## Cd<sub>5</sub>CrNi<sub>2</sub>O<sub>8</sub> (cadmium chromium nickel oxide) (#123)
SevenNet-0 (machine-learned potential) results
minimum optical phonon frequency ω<sub>min</sub> at the Γ point (imaginary modes negative): -159.4 cm-1

## PbB<sub>2</sub>ZrO<sub>6</sub> (#148), at 8 GPa
HSE06 results
length of lattice vector a: 5.031 Å
c-axis lattice parameter: 15.94 Å
theoretical density: 5.931 g cm⁻³
nearest-neighbor distance averaged over all atoms: 1.551 Å
minimum first-shell coordination distance d<sub>min</sub> of Pb: 2.536 Å
longest Pb–X distance (X = first-shell neighbor): 2.536 Å

## C<sub>4</sub>H<sub>6</sub>I<sub>2</sub>N<sub>2</sub>Zn (#63), at 4 GPa
r2SCAN+D3(BJ) results
length of lattice vector a: 8.050 Å
unit-cell edge length b: 10.07 Å
c-axis lattice parameter: 9.995 Å
theoretical density: 3.290 g cm⁻³
nearest-neighbor distance averaged over all atoms: 1.348 Å
minimum first-shell coordination distance d<sub>min</sub> of I: 2.494 Å
measured: C4H6I2N2Zn (Cmcm): a = 8.705, b = 11.391, c = 10.512 Å (220 K, diffraction, on the paper's own axes)

## SrV<sub>2</sub>O<sub>5</sub> (strontium vanadium oxide) (#59)
PBEsol results
formation enthalpy: -2.7 eV atom⁻¹

## Sn<sub>2</sub>Ag<sub>2</sub>SiGeSe<sub>8</sub> (#5)
CHGNet 0.3.0 (machine-learned potential) results
remark: doubtful: it relaxed to a cell whose proportions differ from the given one's by over 8%
cell volume per atom: 28 A^3/atom

## Rb<sub>2</sub>GeBr<sub>2</sub>I<sub>2</sub> (#139)
PET-OMAD-S (machine-learned potential) results
bulk modulus B<sub>0</sub>: 16 GPa

## Ti-Ir-Cu compound Ti<sub>5</sub>Ir<sub>6</sub>Cu (#71)
MACE-MPA-0 (machine-learned potential) results
minimum optical phonon frequency ω<sub>min</sub> at the Γ point (imaginary modes negative): 50.56 cm-1

## C4H16B5NO11 (P1), +1.5% biaxial strain in the (001) plane, other dimensions held
HSE12 results
calculated E<sub>g</sub> (direct): 7.705 eV

## OsSnPb (Ima2)
r2SCAN results
remark: doubtful: it includes the strain energy of another functional's geometry
formation enthalpy: 0.4 eV atom⁻¹

## InGa<sub>2</sub>AuP<sub>4</sub> (indium gallium gold phosphide) (#111)
PET-OMat-S (machine-learned potential) results
bulk modulus B<sub>0</sub>: 71 GPa

## Fe-Pt-Pd-Ni compound FePtPdNi (#119)
SOGGA results
N(E) within ~0.2 eV of E<sub>F</sub>: 0.977 states/eV per atom
average Fermi velocity: 2.809 10⁵ m/s
spin polarisation near the Fermi level: -46.60 %
largest on-site spin moment: 3.029 μB

## MgCdHg2Te4 (P3m1)
HSE12 results
calculated E<sub>g</sub> (direct): 1.033 eV